When Ni9Al2O12 (C2/m) is calculated with r²SCAN+U, the shear modulus is 109 GPa and the modulus of elasticity is 277 GPa. When h-YMnO3 (P6_3cm) is calculated with r²SCAN+U, the theoretical band-gap energy is 1.3 eV. As measured, YMnO3 (P63cm) has an optical gap of 1.35 eV (powder, absorption edge).